Computed values

Q: What does HSE06 hybrid DFT give for orthorhombic Al1 In4 P4 Sb1 (Imm2, no. 44) (uniaxially strained by -0.75% along [010])?
A: The calculated energy band gap is 0.96 eV.

Q: What does HSE06 hybrid DFT give for Pb3S2BrCl (Cm)?
A: The calculated energy band gap is 2.08 eV.

Task: estimate the HISS+SOC result for trigonal Hg1 Pb2 S6 Sn3 (P-31m, no. 162).
Answer: calculated energy band gap 0.00 eV

Q: What does r²SCAN+rVV10 give for cubic Nb1 Rh3 (Pm-3m, no. 221) (biaxially strained by -3% in the (110) plane)?
A: The calculated energy band gap is 0.00 eV.

Task: estimate the HSE06 hybrid DFT result for cubic HfO2.
Answer: calculated energy band gap 5.41 eV
Experiment gives HfO2 (monoclinic, P21/c) a band gap of 5.7 eV.

Q: What does r2SCAN meta-GGA give for trigonal As2 Ga1 In5 Sb4 (P3m1, no. 156)?
A: The calculated energy band gap is 0.00 eV.

Q: What does HSE06 hybrid DFT give for rhombohedral Ge1 Se1 Sn4 Te4 (R3m, no. 160)?
A: The calculated energy band gap is 0.42 eV.

Task: estimate the AM05 result for orthorhombic Ba1 Cu1 Sc1 Se3 (Cmcm, no. 63).
Answer: calculated energy band gap 0.59 eV

Q: What does DFT-LDA give for monoclinic Hg3 S1 Se1 Te1 (P21, no. 4)?
A: The calculated energy band gap is 0.00 eV.

Task: estimate the DD-r²SCANH result for monoclinic Hg2 Mg1 S1 Te3 Zn1 (Cm, no. 8).
Answer: calculated energy band gap 1.31 eV

Q: What does HSE06 hybrid DFT give for cubic As1 Li1 Zn1 (F-43m, no. 216) (keeping the LiZnP lattice)?
A: The calculated energy band gap is 1.51 eV.
In the lab, unstrained As1 Li1 Zn1 (F-43m) shows a band gap of 1.51 eV (300 K, optical absorption edge).

Q: What does BLYP give for orthorhombic ordered Sn0.5Ge0.5 (Pmna, no. 53) (uniaxially strained by -1% along [010])?
A: The calculated energy band gap is 0.00 eV.

Q: What does GW (G0W0 from r²SCAN) give for rhombohedral Cd5 S1 Se3 Te1 (R3m, no. 160) (P = 2 GPa)?
A: The calculated energy band gap is 0.99 eV.

Q: What does GGA-PBEsol give for Zn5S4Te (R3m) (at 1.5 GPa)?
A: The calculated energy band gap is 0.21 eV.

Task: estimate the HSE06 hybrid DFT result for trigonal Al2 C2 Ta1 Ti3 (P3m1, no. 156).
Answer: calculated energy band gap 0.00 eV

Task: estimate the HSE06 hybrid DFT result for tetragonal F6 K2 Lu1 Na1 (I4/m, no. 87) (keeping the Rb2NaLuF6 lattice).
Answer: calculated energy band gap 8.40 eV

Q: What does MS-B86bl give for tetragonal C1 Ge2 Pb2 Sn1 (I-4m2, no. 119)?
A: The calculated energy band gap is 0.00 eV.

Task: estimate the DD-r²SCANH result for tetragonal F1 K2 Rb1 Te1 (P4/mmm, no. 123).
Answer: calculated energy band gap 4.15 eV

Task: estimate the HISS result for tetragonal C2 Fe2 Sr1 (I4/mmm, no. 139).
Answer: calculated energy band gap 0.00 eV

Task: estimate the GW (G0W0 from r²SCAN) result for monoclinic Br2 Cd1 H4 O2 (C2/m, no. 12).
Answer: calculated energy band gap 5.71 eV

Q: What does HSE06 hybrid DFT give for tetragonal Nb1 S2 (P42/mnm, no. 136) (P = 2.5 GPa)?
A: The calculated energy band gap is 0.00 eV.
Measurements on Nb1 S2 (P63/mmc) at ambient pressure find a band gap of 0 eV (a metal, no gap).

Q: What does MS0 give for wurtzite ZnTe (sheared by +3.6% between the [11-20] and [0001] axes)?
A: The calculated energy band gap is 1.49 eV.
Experimentally, ZnTe (P63mc) has a band gap of 2.3 eV (nanostructure, micro-photoluminescence of single nanowires at room temperature).

Task: estimate the DD-r²SCANH result for hexagonal Y2O3 (P-3m1, no. 164).
Answer: calculated energy band gap 6.79 eV
In experiments on Y2O3 (Ia-3), the band gap is 5.6 eV (approximate).

Q: What does HISS give for tetragonal Co2 Ge2 La1 (I4/mmm, no. 139)?
A: The calculated energy band gap is 0.00 eV.